Calculated properties

Crystal & Space group & System & expt. & Method & Remark & Result \\
\hline
CuSn$_{4}$S$_{8}$ & F-43m & - & - & DFT (r2SCAN) & - & net magnetization 0.0 Bohr magnetons per atom \\
Ba$_{3}$Ir$_{2}$O$_{9}$ & R-3m & - & - & DFT (r2SCAN) & - & density 7.98 g/cm^3; energy above the lowest-energy combination of other phases 10 meV/atom; cohesive energy per atom 5.18 eV atom⁻¹ \\
ThCu$_{2}$Ge$_{2}$ & I4/mmm & (103) facet & - & DFT (PBEsol) & - & surface energy γ 1.0 J/m2 \\
Tl$_{9}$SmTe$_{6}$ & I4/m & - & - & hybrid DFT (HSE06) & 4f levels left out & computed E$_{gap}$ 0.8 eV \\
ilmenite-type cobalt metatitanate & - & - & ordered moment 3.08 μB (ilmenite, for Co, 1.5 K, neutron powder diffraction) & DFT (r2SCAN) & - & max. atomic moment 2.53 μB; magnetization 0.00 T; E(lowest non-FM order) − E(FM) -5 meV per magnetic atom \\
Sn$_{6}$SiO$_{8}$ & P6$_{3}$mc & - & - & DFT (r2SCAN) & - & density 5.23 g/cm^3; energy above the lowest-energy combination of other phases 38 meV/atom; cohesive energy per atom 4.78 eV atom⁻¹ \\
Cu$_{2}$InAlSeS$_{3}$ & P1 & - & - & DFT (r2SCAN) & - & average volume per atom 20 Å3/atom \\
YNb2O5N & Pnma & (101) surface & - & DFT (r2SCAN) & - & surface energy γ 1.2 J/m2 \\
Ti$_{2}$VO$_{5}$ & C2/c & (310) facet & - & DFT (r2SCAN) & - & surface energy γ 1.4 J/m2 \\
CuNi$_{3}$O$_{4}$ & Cmmm & - & - & r2SCAN+U+rVV10 & - & shear modulus of elasticity 92 GPa; Young's modulus 240 GPa \\
anti-Th3P4-type La$_{4}$Sb$_{3}$ & - & - & volume 32.08 Å³/atom (diffraction) & r2SCAN+rVV10 & - & average volume per atom 32 Å3/atom \\
Cu$_{2}$ZnIn$_{2}$S$_{5}$ & Cm & (20-1) facet & - & r2SCAN+rVV10 & - & surface energy γ 0.7 J/m2 \\
Sr$_{5}$Tl$_{3}$ & I4/mcm & (001) facet & - & r2SCAN+rVV10 & - & surface energy γ 0.5 J/m2 \\
Bi$_{2}$O$_{2}$(SO$_{4}$) & C2/c & - & - & G0W0 from r2SCAN (with r2SCAN's spin-orbit coupling added) & - & computed direct bandgap E$_{g}$,dir (G0W0 with SOC) 4.35 eV; smallest vertical gap minus band gap by single-shot GW including spin-orbit effects 0.40 eV \\
W$_{2}$B$_{3}$ & Cmcm & - & - & DFT (r2SCAN) & - & E$_{form}$ -0.2 eV atom⁻¹ \\
Ca3Al2O6 & R-3m & (01-12) surface & - & DFT (r2SCAN) & a learned potential puts a cut that couldn't be used 0.13 J/m² lower; the crystal distorts in a learned potential & ionization energy (IE) calculated with a semilocal XC functional 4.03 eV; electron affinity χ from a semilocal functional 0.23 eV \\
pyrophanite (manganese(II) titanate) & R-3 & (0001) facet & - & the study of adsorption in HSE06 (starting from r2SCAN's structures) & - & HSE06 adsorption energy of H$_{2}$O -0.72 eV; HSE06 adsorption energy of NH$_{3}$ -0.75 eV; HSE06 adsorption energy difference (H$_{2}$O minus NH$_{3}$) 0.02 eV \\
Sr2Zn2As3 & C2/m & (010) surface & - & HSE06, as a correction to r2SCAN+rVV10 & - & HSE06 ionization potential 3.56 eV; electron affinity (EA) from the HSE06 hybrid functional 2.88 eV \\
FeRh5Ga4 & P4/mmm & - & - & DFT (r2SCAN) & - & average energy of a set of vacancies 0.24 eV \\
cobalt sulfoantimonide & P2$_{1}$3 & P in an interstitial position & - & the study of a defect (r2SCAN, against HSE06's band edges) & - & mid-gap defect formation energy in the most favourable chemical-potential limit 4.40 eV; interstitial formation energy at mid-gap (elemental reference) 3.65 eV \\
Ag$_{2}$GeSeS$_{2}$ & Cmc2$_{1}$ & - & - & hybrid DFT (HSE06) & - & computed E$_{gap}$ 1.5 eV \\
Tl$_{9}$HoTe$_{6}$ & I4/m & - & - & r2SCAN+rVV10 & - & density 8.86 g/cm^3; energy above the lowest-energy combination of other phases -5 meV/atom \\
Be$_{35}$Sn(CN$_{2}$)$_{36}$ & I-42m & - & - & hybrid DFT (HSE06) & - & computed E$_{gap}$ 3.8 eV \\
cuprous phosphate & P-3m1 & - & - & DFT (r2SCAN) & - & density 5.22 g/cm^3; energy above the lowest-energy combination of other phases 98 meV/atom; cohesive energy per atom 4.56 eV atom⁻¹ \\